## ZrMoCS (space group P-6m2), P-6m2 site ordering, fraction of unlike pairs = 0%
PET-MAD-S 1.6 (machine-learned potential) results
V/N: 14.3 Å³ per atom

## MoTaNbC3 (space group I4mm)
LDA results
V/N: 10.5 Å³ per atom

## Cu3Se2Te (space group P3m1)
PET-OMAD-S (machine-learned potential) results
V/N: 20.3 Å³ per atom

## rutile HfO2 (space group P4_2/mnm)
r2SCAN results
V/N: 12.4 Å³ per atom
measured: HfO2 (P21/c): volume = 11.53 Å³/atom (diffraction)

## LiNbO3-type LiTaO3
PET-MAD-S 1.6 (machine-learned potential) results
V/N: 10.5 Å³ per atom
measured: volume = 10.56 Å³/atom (diffraction)

## FeCoB (space group Cm)
MACE-MPA-0 (machine-learned potential) results
V/N: 8.8 Å³ per atom

## Zn3InAlO6 (space group R3m), under 9 GPa pressure
PET-MAD-S 1.6 (machine-learned potential) results
V/N: 11.3 Å³ per atom

## Li2PbZrSe4 (space group Pmm2)
PET-OMat-S (machine-learned potential) results
V/N: 24.5 Å³ per atom